Simulation summary

Within rev-vdW-DF2, a (001) slab of AuAg (Pmma, No. 51) (10.0 Å film) is found to have a density of states within about 0.2 eV of the Fermi level of 0.283 states/eV per atom. A rhenium-for-magnesium substitution in Mg2C3 (Pnnm, No. 58) (6.25% Re) was studied in DFT-HSE06, where its calculated widest gap near the Fermi level equals 0.734 eV, its calculated gap between filled and empty levels equals 0.734 eV, its net spin moment of the cell equals 1 μB and its largest spin moment on one atom equals 0.404 μB. HfTi2Ir2PdZnIn2 (Amm2) was studied in WC (remark: doubtful: it includes the strain energy of another functional's geometry), where its energy of mixing from Ti3Ir2PdZnIn2 and Hf3Ir2PdZnIn2 in the Amm2 structure equals 11.16 meV/atom. Within DFT-HSE06, an indium-for-gallium substitution (site 1 of 2) in Ga2AlAs3 (C2221, No. 20) (1 in 8) is found to have a calculated widest gap near the Fermi level of 1.699 eV and a calculated gap between filled and empty levels of 1.699 eV. Within DFT-r2SCAN, stannite Cu2HgGeS4 is found to have a lattice constant a of 5.507 Å, a lattice constant c of 10.49 Å, a density of 5.515 g/cm³, a mean distance to the nearest neighbour of 2.304 Å and a shortest distance between two atoms of 2.254 Å. Experimentally, it has a = 5.48, c = 10.532 Å (powder X-ray diffraction) and a density of 5.5339 g/cm³ (tetragonal, low-temperature modification, X-ray density). Within r²SCAN+SOC, the neutral strontium vacancy in SrRhGe2Si (I4mm, No. 107) (45-atom cell) is found to have a density of states within about 0.4 eV of the Fermi level of 0.386 states/eV per atom. Within DFT-HSE06, Sr2RuCoSi2 (P-4m2) is found to have a calculated band gap of 0.00 eV. The neutral selenium vacancy in Pd5SnSe (P4/mmm, No. 123) (28-atom cell, from the pure elements) was studied in DFT-HSE06 (remark: doubtful: it includes the strain energy of another functional's geometry), where its defect formation energy equals 1.57 eV. Within vdW-DF-cx, a (110) slab of PdCu2Al (F-43m, No. 216) (8.3 Å film) (remark: doubtful) is found to have a density of states within about 0.2 eV of the Fermi level of 0.289 states/eV per atom. CaMg11Pd (C2/m, No. 12) was studied in SOGGA, where its density of states within about 0.4 eV of the Fermi level equals 0.471 states/eV per atom. Within r²SCAN+rVV10, Ti5Ru8Al3 (P2/m, No. 10) is found to have a density of states within about 0.4 eV of the Fermi level of 0.411 states/eV per atom. An indium-for-zirconium substitution in ZrTe (P-6m2, No. 187) (1 in 18) was studied in DFT (LDA) (remark: doubtful: it includes the strain energy of another functional's geometry), where its substitution energy equals 3.01 eV.